Computed values

When MnAg7AuCu2 (Cm) is calculated with MACE-MPA-0 (machine-learned potential), the ΔH$_{f}$ is 0.06 eV/atom.

We ran HSEsol on a (10-10) film of Fe3Ga (about 13 Å thick, with Co for the outermost Fe) (remark: doubtful) and found that its electron work function is 4.86 eV.

We ran PET-MAD-S 1.6 (machine-learned potential) on orthorhombic BaSr$_{3}$Zn$_{8}$Al$_{2}$Sn$_{6}$ (Fmm2, orthorhombic) and found that its v$_{t}$ (polycrystal) is 1.661 km s⁻¹ and its Debye temperature from elastic wave velocities is 194.2 K.

When trigonal RbPbTlBr$_{6}$(11$\bar{2}$0) (P312, trigonal) (7.5 Å thick film) is calculated with HSE06, the E$_{surf}$ is 0.04 J/m2.

When tetragonal TiPdNiAu (I$\bar{4}$m2, tetragonal) is calculated with PET-OMat-S (machine-learned potential) (remark: without LO-TO splitting), the ω$_{max}$(Γ) is 217 cm^-1.

When orthorhombic Pt$_{4}$Pd$_{3}$(100) (Immm, orthorhombic) (6.9 Å thick film) is calculated with r2SCAN, the mean nearest-neighbor separation is 2.641 angstrom, the height difference between the highest and lowest nuclei in the film is 5.477 angstrom and the minimum nearest-neighbour distance is 2.562 angstrom.

We ran HSE06 on perovskite LuGaO$_{3}$(100) (8.3 Å thick film) and found that its electron affinity is 3.15 eV.

When hexagonal HfZrB$_{4}$(11$\bar{2}$0) (P6/mmm, hexagonal) (7.9 Å thick film) is calculated with HISS+SOC, the calculated electronic band gap is 0.00 eV.

We ran r²SCAN+D3(BJ)-ATM on Mg substituting for Sr in SrSiO3 (Pm-3m) (1 in 8) and found that its calculated widest DOS gap near the Fermi level E$_{F}$ is 4.028 eV and its calculated occupied-unoccupied gap is 4.028 eV.

When a neutral ruthenium-site vacancy ($\mathrm{V_{Ru}}$) in orthorhombic Ti$_{2}$Ru (Cmcm, orthorhombic) (36-site supercell, μ_Ti at the Ti-rich limit) is calculated with PET-MAD-S 1.6 (machine-learned potential), the defect formation enthalpy ΔH$_{f}$ is 1.17 eV.

When sodium incorporated on the rubidium sublattice ($\mathrm{Na_{Rb}}$) in orthorhombic RbKAgP (Amm2, orthorhombic) (site fraction 1/8) is calculated with r2SCAN, the energy of substitution is 0.15 eV.

When Ti2Se3 (R-3c) is calculated with PBEsol, the elastic stiffness constant C$_{33}$ is 154.4 GPa, the elastic stiffness constant C$_{44}$ is 69.56 GPa, the Poisson's ratio ν$_{H}$ in the Hill approximation is 0.263, the polycrystalline longitudinal sound velocity is 5.276 km s⁻¹, the v$_{t}$ (polycrystal) is 2.993 km s⁻¹ and the Debye temperature from elastic wave velocities is 366.4 K.

We ran PBEsol on manganese incorporated on the chromium sublattice ($\mathrm{Mn_{Cr}}$) (12-fold site) in tetragonal Cr$_{5}$P$_{4}$ (I4/m, tetragonal) (site fraction 1/15) and found that its DOS within ~0.4 eV of E$_{F}$ is 0.592 states/eV per atom, its degree of spin polarisation around E$_{F}$ is -2.78 %, its cell spin magnetic moment is 0.924 μ_B and its largest local spin magnetic moment μ$_{spin}$ is 1.704 μ_B.

When monoclinic Ni$_{2}$Cu(110) (C2/c, monoclinic) (10.7 Å thick film) is calculated with WC, the DOS within ~0.2 eV of E$_{F}$ is 1.546 states/eV per atom, the degree of spin polarisation around E$_{F}$ is -73.97 % and the largest local spin magnetic moment μ$_{spin}$ is 0.613 μ_B.

When cadmium incorporated on the aluminum sublattice ($\mathrm{Cd_{Al}}$) in hexagonal Nb$_{2}$Mo$_{2}$AlC$_{3}$ (P6$_{3}$/mmc, hexagonal) (25% Cd substitution) is calculated with optB88-vdW, the DOS within ~0.4 eV of E$_{F}$ is 0.436 states/eV per atom.

We ran HSE06 on As substituting for O (site 1 of 3) in NaH3N2C2O3 (P21/m) (1 in 12) and found that its energy of substitution is 3.88 eV.

We ran MACE-MPA-0 (machine-learned potential) on a neutral gallium antisite on the platinum site ($\mathrm{Ga_{Pt}}$) in rhombohedral Pt$_{3}$GaO$_{8}$ (R$\bar{3}$m, rhombohedral) (24-atom supercell, referenced to the pure elements) (remark: doubtful: it includes the strain energy of another functional's geometry) and found that its defect formation enthalpy ΔH$_{f}$ is -2.41 eV.

When monoclinic YSc$_{5}$S$_{6}$ (C2/m, monoclinic) is calculated with r2SCAN, the average volume per atom is 18.3 Å^3/atom.

We ran MACE-MPA-0 (machine-learned potential) on tetragonal Y$_{2}$PtAl(110) (P4/mmm, tetragonal) (10.0 Å thick film) and found that its E$_{surf}$ is 0.98 J/m2.

When tantalum incorporated on the zinc sublattice ($\mathrm{Ta_{Zn}}$) in wurtzite zinc(II) selenide (4.17% Ta substitution) is calculated with HSE06, the cell spin magnetic moment is 3 μ_B.

In the lab, ZrNCl (R-3m) shows a smallest direct gap of 3.4 eV (at an unstated temperature, by optical absorption). When α-zirconium nitride chloride is calculated with HSE06+D3(BJ), the calculated lowest direct bandgap is 2.915 eV.

When Tl2TeCl4Br2 (I4/m) is calculated with LDA (remark: doubtful: it includes the strain energy of another functional's geometry), the ΔH$_{f}$ is -0.88 eV/atom.

When a neutral Pt vacancy (site 5 of 5) in MgHfPt14 (P4/mmm) (32-atom cell) is calculated with r2SCAN, the DOS within ~0.4 eV of E$_{F}$ is 0.975 states/eV per atom.

We ran PET-MAD-S 1.6 (machine-learned potential) on SrIrSi3 (Fmm2) and found that its average volume per atom is 18.3 Å^3/atom.